DFT results

We ran r²SCAN on the rhombohedral Ga4RhNi3 (11-23) surface (R3, no. 146) (non-spin-polarized) and found that its surface energy is 1.56 J/m².
When tetragonal CdHgMg2Se4 (I-42m, no. 121) is calculated with r2SCAN+rVV10, the density is 5.16 g/cm³, the energy above competing phases is 23 meV/atom and the cohesive energy is 3.01 eV/atom.
When monoclinic Cd4GeSe6 (Cc, no. 9) is calculated with r2SCAN+rVV10, the energy of formation is -0.61 eV per atom.
We ran r2SCAN+rVV10 on the orthorhombic CdMg2TeSe2 (100) surface (Cmc2_1, no. 36) and found that its surface energy is 0.44 J/m².
When tetragonal SnCdAg2Te4 (I-42m, no. 121) is calculated with HSE06, the highest vibration at Γ, without the longitudinal shift, in HSE06 is 189 cm⁻¹, the strength of the strongest infrared line in HSE06 is 224 km/mol per formula unit, the strength per volume of all the infrared lines in HSE06 is 2.80 km/mol per Å³, the share of the strongest infrared line in the strength of all, in HSE06 is 29 % and the frequency of the strongest infrared line in HSE06 is 178 cm⁻¹.
We ran r²SCAN on V5Se4 (I4/m) (no spin) and found that its volume is 15.9 Å³ per atom.
When orthorhombic In2SrS4 (Fddd, no. 70) is calculated with r2SCANh (remark: without LO-TO splitting), the top optical phonon is 369 cm⁻¹.
We ran G0W0 with spin-orbit coupling on cubic ordered Cd0.25Zn0.75Se (P-43m, no. 215) and found that its computed band gap is 2.25 eV. Experiment gives Cd0.25Zn0.75Se (alloy, F-43m) a band gap of 2.46 eV (film, 15 K, photoluminescence).
We ran r2SCAN+rVV10 on CsCl-type TlCa (Pm-3m, no. 221) and found that its shear modulus is 23 GPa and its Young's modulus is 57 GPa.
When orthorhombic SnLa4Te3 (Cmmm, no. 65) is calculated with r²SCAN, the energy of formation is -1.66 eV per atom.
We ran r²SCAN on monoclinic Pt2CuS4 (P2/m, no. 10) and found that its lattice thermal conductivity in its best direction at 300 K by the Boltzmann equation in r2SCAN is 11.73 W/(m K).
We ran r²SCAN on the (310) surface of Sc5GeS4 (I4/m) and found that its surface energy is 0.68 J/m².